First-principles data

ZrSnTe4 (zirconium tin telluride) [Imm2] / optPBE-vdW / mean atomic volume 32 Å3/atom
AuCuZn2 [Pmmn], -2.4% biaxial strain in the (001) plane / PET-OMat-S (machine-learned potential) / mean atomic volume 14 Å3/atom [expt.: unstrained AuCuZn2 (Fm-3m): volume = 14.38 Å³/atom (diffraction)]
PbBeS2 (lead beryllium sulfide) [R-3m], pressurized to 1.5 GPa / PBEsol / mean atomic volume 18 Å3/atom
TaMoSi2C4 [P3m1], P3m1 ordering, 10% unlike pairs / PET-MAD-S 1.6 (machine-learned potential) / mean atomic volume 12 Å3/atom